ScAl3O6 in P-3m1, external pressure of 4 GPa by GGA-PBE → calculated band gap 4.10 eV
Ta2NbMoP4 in P3m1, +1.5% biaxial strain in the (0001) plane by LDA (VWN) → calculated band gap 0.00 eV
TaW3S8 in Cm, ε_biax = +1% in the (100) plane by PBE+D3(BJ) → calculated band gap 0.00 eV
ordered CsPbCl1.5Br1.5 in P-4m2, ε_biax = +2% in the (001) plane by optB88-vdW → calculated band gap 1.81 eV [experiment: unstrained CsPbCl1.5Br1.5 (alloy, Pnma): band gap 2.72 eV]
ordered AgTa0.5Nb0.5O3 in R3, ε_biax = +3% in the (0001) plane by HSE06@PBE → calculated band gap 3.69 eV
ordered Hf0.5Zr0.5S2 in R-3m by r²SCAN+rVV10 (remark: doubtful: the gap is so narrow that the bands may be crossed or inverted) → calculated band gap 0.14 eV
In2CO in R3m by rSCAN → calculated band gap 0.00 eV
HfSnO4 in Cmmm by optB88-vdW → calculated band gap 2.13 eV
Mg2Cd2I5Cl3, sheet, +1% biaxial strain in its plane by LDA → calculated band gap 2.19 eV
TiSiO4 in F-43m by GW (G₀W₀@PBE) → calculated band gap 7.10 eV
SrCu2Ga in R-3m, -0.5% uniaxial strain along [0001] by r²SCAN → calculated band gap 0.00 eV
Li2PdAl in F-43m, on the lattice of Li2AgAl by GGA-PBE → calculated band gap 0.00 eV